Simulation summary

Q: What does MS-PBEl give for the manganese cobalt germanide Mn2CoGe [F-43m] (+1.5% strain applied along the [001] axis)?
A: The magnetization M is 2.0 μ_B/atom.
In the lab, unstrained Mn2CoGe (F-43m) shows a saturation moment per atom of 0.7475 μB (polycrystal, 5 K, SQUID).

Q: What does r2SCAN+SOC give for intermetallic SrLaAuIn [F-43m]?
A: The mean density of states in a window of roughly ±0.2 eV centred on E_F is 0.715 states/eV per atom and the mean Fermi speed is 4.371 10⁵ m/s.

Q: What does DFT-PBEsol give for the lithium cadmium aluminum telluride LiCdAlTe3 [Cm]?
A: The atomic volume is 31 A^3/atom.

Task: estimate the DFT-PBEsol result for intermetallic CaAuAg [Imma].
Answer: mean density of states in a window of roughly ±0.2 eV centred on E_F 0.569 states/eV per atom, Voigt–Reuss–Hill shear modulus 24.07 GPa, Hill Young's modulus E_H 65.65 GPa, orientationally averaged unscreened plasma frequency 5.056 eV, bulk resistivity × MFP, directional mean 12.74 10⁻¹⁶ Ω m² and ν (Hill average) 0.364

Q: What does DFT-PBEsol give for hafnium nitride [P6_3/mmc]?
A: The c13 is 141.5 GPa, the c33 is 583.7 GPa, the c44 is 140.1 GPa, the ν (Hill average) is 0.244, the polycrystalline longitudinal elastic wave velocity v_l is 6.084 km s⁻¹ and the speed of sound (shear waves, polycrystal) is 3.540 km s⁻¹.
Experimentally, HfN (cubic, Fm-3m) has a Poisson's ratio of 0.25.

Task: estimate the DFT-r2SCAN result for Mg4SnGeO8 [P3m1].
Answer: conduction-band effective mass 0.39 m_0

Q: What does DFT-r2SCAN give for Mg2SnSiP4 [I-4]?
A: The calculated electronic band gap is 2.0 eV.

Task: estimate the DFT-r2SCAN result for Ba4ZnAl [P4/mmm].
Answer: density 3.950 g cm⁻³, mean nearest-neighbor separation 3.527 Å, cell length a 4.180 Å, cell parameter along the c axis 15.44 Å and d_avg (Ba site to first-shell neighbours) 4.013 Å

Task: estimate the DFT-r2SCAN result for GeSi5 [P3m1].
Answer: formation enthalpy 0.0 eV atom⁻¹

Q: What does DFT-r2SCAN give for calcium oxide (-1% (111) biaxial strain)?
A: The strain energy per atom is 2.430 meV atom⁻¹ and the mean in-plane stress σ_∥ (positive = tensile) is -2.568 GPa.

Q: What does DFT-PBEsol give for foordite tin niobate (-1.5% (001) biaxial strain)?
A: The lowest ω_opt(Γ) (< 0 if imaginary) is 62.92 cm-1, the average ε_∞ is 7.079 and the mean long-wavelength refractive index is 2.661.

Task: estimate the revTPSS result for the barium strontium chloride BaSrCl4 [P4/mmm] (remark: doubtful: it includes the strain energy of another functional's geometry).
Answer: ΔE_mix vs. Fm-3m SrCl2 and Fm-3m BaCl2 7.152 meV atom⁻¹